Mn3RhPd12 in P4/mmm
functional: r2SCAN + SOC
magnetic anisotropy constant: 0.69 MJ/m³
magnetic anisotropy energy: 0.25 meV per magnetic atom
magnetic anisotropy field: 2.0 T
magnetic hardness parameter: 1.08
bound on the energy product: 148 kJ/m³

NiPt in R-3m
functional: r2SCAN + SOC
magnetic anisotropy constant: 3.52 MJ/m³
magnetic anisotropy energy: 0.59 meV per magnetic atom
magnetic anisotropy field: 18 T
magnetic hardness parameter: 4.30
bound on the energy product: 48 kJ/m³

CsIrO4 in I41/a
functional: r2SCAN
field gradient Vzz (Ir): 2.45 ×10²¹ V/m²
field gradient's asymmetry (Ir): 0.02

La6IrAu2 in P21/c, 197Au Mössbauer effect
functional: r2SCAN
quadrupole splitting (Au): -1.68 mm/s
field gradient Vzz (Au): -14.2 ×10²¹ V/m²
field gradient's asymmetry (Au): 0.85

La6FeAs2 in P-62m
functional: r2SCAN + SOC
magnetic anisotropy constant: 0.023 MJ/m³
magnetic anisotropy energy: 0.035 meV per magnetic atom

BiFeIrO6 in P-31c, 193Ir Mössbauer effect
functional: r2SCAN
quadrupole splitting (Ir): 2.34 mm/s
field gradient Vzz (Ir): 15.2 ×10²¹ V/m²
field gradient's asymmetry (Ir): 0.00

Co4NiRh2Pt2 in C2/m
functional: r2SCAN
field gradient Vzz (Pt): -1.46 ×10²¹ V/m²
field gradient's asymmetry (Pt): 0.95

RbPu2O6 in P-1
functional: r2SCAN
cohesive energy: 5.41 eV/atom
density: 6.39 g/cm³

Ba2IrBiN in P4/mmm
functional: r2SCAN+rVV10
field gradient Vzz (Ir): -62.9 ×10²¹ V/m²
field gradient's asymmetry (Ir): 0.00

NaCd4P3 in R-3m
functional: GW (G0W0@r2SCAN)
computed band gap: 0.7 eV
measured: NaCd4P3 (R-3m): band gap = 1.0 eV (nanostructure, diffuse reflectance)

La3Au2Sn4 in C2/m
functional: r2SCAN
field gradient Vzz (Au): 22.5 ×10²¹ V/m²
field gradient's asymmetry (Au): 0.36
quadrupole coupling size (Au): 298 MHz
highest NQR line (Au): 152 MHz

Hf2CuAuGa2 in P3m1
functional: r2SCAN
energy above hull: 21 meV/atom

film of a-Nb0.8La0.2O2.3 on GaN
functional: r2SCAN
remark: a learned potential made the glass
insulator density: 4.329 g/cm³
insulator's optical permittivity: 3.998

BaAgAu2Si in P4/mmm, 197Au Mössbauer effect
functional: r2SCAN
quadrupole splitting (Au): -3.51 mm/s
field gradient Vzz (Au): -32.9 ×10²¹ V/m²
field gradient's asymmetry (Au): 0.18

MnTi4S8 in P-3m1
functional: r2SCAN + SOC
orbital moments (spins along c, Mn): 0.012 μB
orbital moments (spins along a, Mn): 0.013 μB

IrSBr in Pmmn
functional: r2SCAN+rVV10 shifted to the HSE06 gap
onset of direct absorption at 10 per μm: 1.69 eV
direct absorption at 589 nm: 32 per μm

Ca3In2As4 in Pnnm, antisite indium on the arsenic sublattice, 4g site at (0.23, 0.83, 0)
functional: DD-RSH-CAM
remark: further charges may be stable
transition level above valence band (0/-1): 0.61 eV
transition level below conduction band (0/-1): 0.34 eV

Cu2HgGeTe2Se2 in C2
functional: r2SCAN+rVV10
rms displacement along one axis at 0 K (Cu): 0.053 Å
rms displacement along one axis at 0 K (Hg): 0.044 Å
rms displacement along one axis at 0 K (Ge): 0.043 Å
rms displacement along one axis at 0 K (Te): 0.040 Å
rms displacement along one axis at 0 K (Se): 0.044 Å

Sr6CuZn in Amm2
functional: r2SCAN
field gradient Vzz (Cu): -3.15 ×10²¹ V/m²
field gradient's asymmetry (Cu): 0.88
quadrupole coupling size (Cu): 16.8 MHz
highest NQR line (Cu): 9.40 MHz
field gradient Vzz (Zn): -4.66 ×10²¹ V/m²
field gradient's asymmetry (Zn): 0.62

V5W2Mo in I4/mmm
functional: r2SCAN
universal anisotropy index: 1.7

SrIr4Ge6 in I-42m
functional: r2SCAN
field gradient Vzz (Ir): 11.7 ×10²¹ V/m²
field gradient's asymmetry (Ir): 0.16

orthoenstatite-type MgGeO3, aluminum-on-germanium substitution, 8c site at fractional coordinates (0.19, 0.03, 0.84), growth optimized for forming this defect
functional: r2SCAN with HSE06 band edges
formation energy with Fermi level at valence band top (charge 0): 2.12 eV
formation energy with Fermi level at valence band top (charge -1): 3.63 eV

naldrettite (Pd2Sb), conduction-band electrons
functional: r2SCAN + SOC
remark: The undoped crystal's own electrons and holes change the coefficient by 10 μV/K or more up to 10²¹ per cm³ at 300 K, up to 10²¹ at 600 K and up to 10²¹ at 900 K, and the second set's often at heavier doping and lower temperature too. Those values, of which some even have their sign reversed, hang on the overlap, and on giving electrons and holes the same relaxation time. HSE06 gives these bands no gap
Seebeck coefficient at 900 K (doping 1e+18 per cm³): 8 μV/K
Seebeck coefficient at 900 K (doping 1e+19 per cm³): 8 μV/K
Seebeck coefficient at 900 K (doping 1e+21 per cm³): 5 μV/K

ordered GaSb0.75As0.25 in I-42m, vacancy on the arsenic sublattice
functional: HSE06
transition level above valence band (+1/-1): 0.40 eV
transition level below conduction band (+1/-1): 0.48 eV